Simulation summary

| Crystal | Symmetry | System | experiment | Theory | Remark | Result |
|---|---|---|---|---|---|---|
| Heusler Cu2HfAl | Fm-3m | (110) surface | - | r²SCAN | on (110), C next to Hf, H to Cu and Hf | energy barrier for CH4 dissociation from the molecularly adsorbed state (r²SCAN) 0.82 eV; dissociative adsorption barrier of gas-phase CH4 (r2SCAN) 0.541 eV; DFT-r2SCAN energy of side-by-side CH4 dissociation products -0.53 eV; r²SCAN transition state energy for dissociative chemisorption of CH4 0.54 eV |
| Nb7Te6 | P-1 | (110) surface | - | RPBE | - | DFT-RPBE adsorption energy Ead of molecularly adsorbed N2 -0.36 eV |
| (11-2)-oriented La2ZrO5 surface | C2/c | - | - | r²SCAN | - | specific surface energy 0.77 J/m^2 |
| Al2Te3 | R-3c | (0001) surface, atoms: as cut | - | r2SCAN+rVV10 | - | ionisation potential from a semi-local functional 4.81 eV; semilocal electron affinity χ = E_vac − EC 4.24 eV |
| Cu2MgO4 | I41/amd | - | - | r²SCAN | - | mass density 4.56 g/cm³; energy relative to the most stable decomposition products 53 meV atom⁻¹; cohesive energy of the solid 4.21 eV atom⁻¹ |
| Cu2GaBS4 | I-4 | - | - | HSE | - | net spin moment 0.00 μB per atom |
| (110)-oriented BaPbTi2O6 surface | I4mm | - | - | r²SCAN | from the mean of two faces 2.3 eV apart; a learned potential puts a cut that couldn't be used 0.21 J/m² lower | ionisation potential from a semi-local functional 5.05 eV; semilocal electron affinity χ = E_vac − EC 2.70 eV |
| Cu2Mn(AsO4)2 | P-1 | - | - | r2SCAN+U | - | incompressibility 100 GPa |
| Sr4Al6O12Te | I-43m | - | - | an estimate of Ce³⁺'s light (PBEsol ΔSCF and a learned potential's force constants, scaled to measurement) | - | estimated Ce³⁺ 5d→4f emission energy 3.71 eV |
| (132)-oriented Zr6O surface | P2221 | - | - | r²SCAN | - | specific surface energy 1.93 J/m^2 |
| K2BeGeTe4 | I-42m | - | - | r2SCAN+rVV10 | - | net spin moment 0.00 μB per atom |
| Cu3Ga | P63/mmc | - | - | r2SCAN+rVV10 | - | shear modulus μ 54 GPa; Young's modulus 146 GPa |
| Rb3V5O14 | P31m | - | - | G₀W₀@r2SCAN (with r2SCAN's spin-orbit coupling added) | - | calculated G0W0+SOC direct band gap 3.81 eV; calculated G₀W₀+SOC gap difference Eg(direct) − Eg(fundamental) 0.08 eV |
| Bi4As2Se3 | P-3m1 | calcium replacing bismuth | - | the study of a defect (r2SCAN+rVV10, against HSE06's band edges) | - | defect formation energy (DFE) with EF at the center of the band gap, under defect-favoring growth conditions 0.94 eV; defect formation energy at mid-gap on the lowest-energy site under the most favorable growth conditions 0.94 eV |
| bismuth niobate (BiNbO4) | Pnna | - | - | r²SCAN | - | electronic contribution to the dielectric constant from r2SCAN 5.65 |
| (100)-oriented NdNiSb surface | F-43m | ISPIN = 1 | - | r²SCAN | - | specific surface energy 1.10 J/m^2 |
| Hf8Ti15OsO48 | P1 | - | - | r²SCAN | - | enthalpy of formation -3.34 eV atom⁻¹ |
| (001)-oriented B19 WIr surface | - | - | - | r²SCAN | - | electron work function 5.11 eV |
| cubic pyrochlore calcium pyroniobate | - | - | Ca2Nb2O7 (P21): formation enthalpy -3346 kJ/mol (298.15 K) | r²SCAN | - | enthalpy of formation -3.17 eV atom⁻¹ |
| YbAuSi | Imm2 | - | - | r2SCAN+rVV10 | - | incompressibility 100 GPa |
| Ni7Ge | Cmmm | (041) surface | - | r²SCAN | - | ΔE_H* (r2SCAN) -0.67 eV |
| Ta24W7Bi | Fm-3m | - | - | r²SCAN | - | enthalpy of formation 0.01 eV atom⁻¹ |
| Mn3WO6 | R-3 | - | - | HSE | - | calculated minimum direct band gap 3.04 eV; calculated band gap including spin-orbit coupling 2.96 eV; mass density 6.21 g/cm³; energy relative to the most stable decomposition products 18 meV atom⁻¹ |
| LiAlGeS4 | I-4 | - | - | HSE | - | calculated minimum direct band gap 4.18 eV; calculated band gap including spin-orbit coupling 3.74 eV |
| Hf4CuN2 | Cmcm | (130) surface | - | r²SCAN | - | specific surface energy 1.90 J/m^2 |
| Sc4Ir3Zn | I4/mmm | (100) surface | - | r²SCAN | - | specific surface energy 1.69 J/m^2 |
| Bi3SbO7 | P-1 | - | - | HSE | - | enthalpy of formation -1.25 eV atom⁻¹ |
| YPd2Zn9 | I41/amd | - | - | r²SCAN | - | enthalpy of formation -0.39 eV atom⁻¹ |
| (021)-oriented HoRhO3 perovskite surface | - | - | - | r²SCAN | - | specific surface energy 2.01 J/m^2 |
| V2IrB2 | Pnnm | (031) surface | - | r²SCAN | - | specific surface energy 2.99 J/m^2 |
| Ti3NbC4 | Cmmm | - | - | r2SCAN+rVV10 | - | volume per atom 10.4 Å^3/atom |
| NaAgAl2Se4 | I-4 | - | - | r²SCAN | - | electronic contribution to the dielectric constant from r2SCAN 5.12 |